DFT results

At the r²SCAN level, tetragonal Zr$_{5}$Zn$_{4}$ intermetallic [I4/mmm] shows a bulk modulus B$_{0}$ of 111 GPa.
At the r²SCAN level, rhombohedral In$_{4}$Ag$_{3}$AsS$_{6}$ [R3] shows a bulk modulus B$_{0}$ of 58 GPa.
At the r²SCAN+U level, scheelite-type BaWO4 [I41/a] shows a bulk modulus B$_{0}$ of 63 GPa. When BaWO4 (I41/a) is measured, the bulk modulus is 57 GPa.
At the r²SCAN level, Li3TaTe4 [I-42m] shows a bulk modulus B$_{0}$ of 20 GPa.
According to r²SCAN+rVV10, monoclinic Bi$_{2}$O$_{3}$ (bismuth(III) oxide) [C2/c] has a bulk modulus B$_{0}$ of 38 GPa. Experiment gives Bi2O3 (alpha, monoclinic, P21/c) a bulk modulus of 85.4 GPa (powder, 300 K, high-pressure synchrotron XRD).
According to r²SCAN, orthorhombic InAgSr$_{2}$AsPH$_{2}$ [Pmna] has a bulk modulus B$_{0}$ of 46 GPa.
According to r²SCAN, Ba2Sc2O5 [P4/mmm] has a bulk modulus B$_{0}$ of 116 GPa.
At the r²SCAN level, monoclinic titanium tungsten rhenium silicide Ti$_{3}$W$_{2}$ReSi$_{12}$ [P2] shows a bulk modulus B$_{0}$ of 193 GPa.
At the r²SCAN level, monoclinic In$_{3}$Y$_{3}$Sb$_{2}$O$_{14}$ [C2/m] shows a bulk modulus B$_{0}$ of 179 GPa.
According to r²SCAN, wurtzite LiF [P63mc] has a bulk modulus B$_{0}$ of 58 GPa. When LiF (Fm-3m) is measured, the bulk modulus is 69.6 GPa.
At the r²SCAN level, monoclinic magnesium aluminum oxide Mg$_{5}$Al$_{7}$O$_{16}$ [P2/m] shows a bulk modulus B$_{0}$ of 188 GPa.
At the r²SCAN+D4 level, trigonal Hf$_{4}$N$_{3}$F$_{2}$ [P$\bar{3}$m1] shows a bulk modulus B$_{0}$ of 90 GPa.
According to r²SCAN, hexagonal vanadium beryllium silicide VBeSi [P6$_{3}$/mmc] has a bulk modulus B$_{0}$ of 158 GPa.
According to r²SCAN, tetragonal Ni$_{3}$DyCaP$_{3}$O [P4/nmm] has a bulk modulus B$_{0}$ of 115 GPa.
According to r²SCAN+rVV10, Bi6TaO12 [R-3] has a bulk modulus B$_{0}$ of 91 GPa.
At the r²SCAN level, VMo3N4 [P63mc] shows a bulk modulus B$_{0}$ of 305 GPa.
According to r²SCAN, TiNbC2 [I41/amd] has a bulk modulus B$_{0}$ of 290 GPa.
According to r²SCAN+rVV10, orthorhombic thallium copper hafnium telluride TlCuHfTe$_{3}$ [Pnma] has a bulk modulus B$_{0}$ of 35 GPa.
At the r²SCAN+U level, orthorhombic hafnium vanadium oxide HfVO$_{3}$ [Pna2$_{1}$] shows a bulk modulus B$_{0}$ of 173 GPa.
At the r²SCAN+rVV10 level, monoclinic Sn$_{2}$PbGeTe$_{4}$ [Pm] shows a bulk modulus B$_{0}$ of 26 GPa.
At the r²SCAN+rVV10 level, cubic Os$_{2}$TaAl intermetallic [Fm$\bar{3}$m] shows a bulk modulus B$_{0}$ of 297 GPa.
According to r²SCAN, AlCl₃ (aluminum chloride) [R3̄c] has a bulk modulus B$_{0}$ of 45 GPa.
According to r²SCAN, ScCoSb [F-43m] has a bulk modulus B$_{0}$ of 93 GPa.
According to r²SCAN, Ta4MoReN4 [P4/mmm] has a bulk modulus B$_{0}$ of 344 GPa.